Computed values

Q: What does r²SCANh give for RbTl₂NbSe₄ (space group I-42m) (at 2 GPa)?
A: The calculated band gap is 2.56 eV.

Q: What does r²SCAN+D3(BJ)-ATM give for β-antimony(III,V) oxide (remark: doubtful: it includes the strain energy of another functional's geometry)?
A: The energy of formation is -1.53 eV per atom.
As measured, Sb2O4 (phase not stated) has a formation enthalpy of -213 kcal/mol, or -1.539 eV/atom (298 K).

Task: estimate the PET-OMat-S (machine-learned potential) result for KTlI2 (space group R3m) (+4.5% uniaxial strain along [11-20]).
Answer: volume 46.9 Å³ per atom

Q: What does r²SCAN give for Ca₃BSbO₃ (space group P6₃/mmc)?
A: The static permittivity is 12.5.

Task: estimate the r²SCAN result for Pd₃CoAg₂ (space group P4/mmm).
Answer: density of states within about 0.4 eV of the Fermi level 0.603 states/eV per atom, spin polarisation near the Fermi level -50.65 %, highest zone-centre vibration of the computed cell 237.3 cm⁻¹ and largest spin moment on one atom 2.299 μB

Q: What does r²SCAN give for InCrO₂ (space group R-3m)?
A: The density of states within about 0.2 eV of the Fermi level is 0.017 states/eV per atom and the largest spin moment on one atom is 2.602 μB.

Task: estimate the optB88-vdW result for Li₂MgHgN₂ (space group R3m).
Answer: calculated band gap 0.00 eV

Task: estimate the HSE06+D3(BJ) result for Ti₂SnPtSe₈ (space group P2/m).
Answer: density of states within about 0.4 eV of the Fermi level 0.132 states/eV per atom

Q: What does optB88-vdW give for TiMnAlGa (space group I4/mmm) (remark: doubtful: it includes the strain energy of another functional's geometry)?
A: The energy of formation is -0.29 eV per atom.

Q: What does PBEsol on HSE06 bands+SOC give for ordered Mg₀.₅Zn₀.₅S (space group P-4m2) (+2% biaxial strain in the (001) plane) (remark: doubtful)?
A: The electron mobility at 300 K (mean over directions) is 290.7 cm²/(V s), the electron mobility at 300 K (in the strained plane, on average) is 294.9 cm²/(V s), the electron mobility at 300 K (normal to the strained plane) is 282.3 cm²/(V s), the hole mobility at 300 K (mean over directions) is 26.61 cm²/(V s), the hole mobility at 300 K (in the strained plane, on average) is 22.92 cm²/(V s) and the hole mobility at 300 K (normal to the strained plane) is 33.99 cm²/(V s).

Q: What does MACE-MPA-0 (machine-learned potential) give for Au₂HgSiS₃Te (space group Cm)?
A: The bulk modulus is 14 GPa.

Task: estimate the GGA-PBEsol result for Ca₄Zn (space group I4/mmm).
Answer: lowest optical phonon at the zone centre (negative if imaginary) 67.52 cm⁻¹

Task: estimate the GGA-PBEsol result for Mg2Sr (space group Fd-3m) (remark: doubtful).
Answer: density of states within about 0.2 eV of the Fermi level 0.806 states/eV per atom

Task: estimate the TPSS result for K₂MgC₂O₆ (space group R-3m).
Answer: energy of formation -1.91 eV per atom

Q: What does AM05 give for ordered AlP₀.₄As₀.₆ (space group Imm2)?
A: The hole mass (harmonic mean over directions) is 0.320 m_e.

Q: What does r²SCAN+SOC give for TiV2Rh9 (space group P-3m1)?
A: The volume is 13.6 Å³ per atom.

Q: What does MGGAC give for Hf₃ZrTi₂Au₃Cu₃ (space group Cmm2) (+2.4% uniaxial strain along [001])?
A: The density of states within about 0.4 eV of the Fermi level is 0.506 states/eV per atom.

Task: estimate the PET-MAD-S 1.6+D3(BJ) (machine-learned potential) result for uzonite (tetraarsenic pentasulfide) (at 4 GPa) (remark: without LO-TO splitting).
Answer: top optical phonon 382 cm⁻¹

Task: estimate the GW (G0W0@HSE06) result for gallium(III) arsenide (space group P4₂/mnm) (+3.6% biaxial strain in the (001) plane).
Answer: calculated band gap 1.02 eV
As measured, unstrained GaAs (phase not stated) has a band gap of 1.42 eV (crystalline material).

Q: What does PET-MAD-S 1.6+D3(BJ) (machine-learned potential) give for Pb4Mg3Se2Te5 (space group R3m)?
A: The energy of formation is -0.66 eV per atom.

Task: estimate the DFT-LDA result for ordered Hf₀.₅Zr₀.₅Si (space group Amm2) (on the lattice of HfZrGa2).
Answer: density of states within about 0.2 eV of the Fermi level 0.274 states/eV per atom and mean Fermi velocity 4.520 10⁵ m/s

Q: What does HSE give for stannite Cu₂HgSnTe₄?
A: The calculated band gap is 0.36 eV.

Q: What does GGA-PBEsol give for BaMgBiH (space group P4/nmm)?
A: The elastic constant C13 is 23.03 GPa, the elastic constant C33 is 34.74 GPa, the elastic constant C44 is 30.88 GPa, the Poisson's ratio (Hill average) is 0.213, the longitudinal speed of sound in a polycrystal is 3.254 km/s and the transverse speed of sound in a polycrystal is 1.964 km/s.

Q: What does EAM (force field) give for Pd₃Cu (space group Pm-3m) (remark: without LO-TO splitting)?
A: The top optical phonon is 224 cm⁻¹.

Task: estimate the r²SCAN result for Zr2SbP (space group P63/mmc).
Answer: resistivity from phonons at 300 K (in the basal plane) 29.66 μΩ cm, resistivity from phonons at 300 K (along c) 32.70 μΩ cm, electron-phonon coupling constant λ 0.160 and electrons' mean free path at 300 K 13.90 nm

Task: estimate the r²SCAN result for lead diselenide (space group I4/mcm) (-1.5% uniaxial strain along [100]).
Answer: lattice constant c 7.820 Å, density 7.420 g/cm³, mean distance to the nearest neighbour 2.644 Å, shortest distance from Se to its first shell of neighbours 2.377 Å, longest distance from Se to its first shell of neighbours 2.377 Å and mean transverse strain 0.681 %
In experiments on unstrained PbSe2 (I4/mcm), a = 6.427, c = 7.703 Å (powder X-ray diffraction).

Task: estimate the r²SCAN+rVV10 result for MnRh₂ (space group C2/m) (on the lattice of MnPd2).
Answer: net moment 1.25 μB per atom

Q: What does HSE give for Cu₂NiSiO₄ (space group P2/m) (-1.6% uniaxial strain along [001])?
A: The largest spin moment on one atom is 1.709 μB, the energy relative to the unstrained cell is 2.218 meV/atom and the uniaxial stress, positive in tension is -4.306 GPa.

Q: What does HSE give for ordered InSb₀.₂₅P₀.₇₅ (space group Pm-3m) (on the lattice of In4SbAs3) (remark: doubtful: the k-mesh, or the interpolation on it, may be too coarse)?
A: The density of states within about 0.2 eV of the Fermi level is 0.390 states/eV per atom.

Task: estimate the r²SCAN+rVV10 result for ZrPbPtS₆ (space group P3m1).
Answer: energy of formation -0.83 eV per atom

Q: What does GGA-PBEsol give for Sc₆Ru₂Li₃Ag (space group I4mm)?
A: The energy of formation is -0.21 eV per atom.

Task: estimate the GGA-PBEsol result for NbMo₂RuN₄ (space group P3m1).
Answer: lowest optical phonon at the zone centre (negative if imaginary) 94.65 cm⁻¹, resistivity from phonons at 300 K (in the basal plane) 40.85 μΩ cm, resistivity from phonons at 300 K (along c) 210.7 μΩ cm, electron-phonon coupling constant λ 1.004 and electrons' mean free path at 300 K 2.124 nm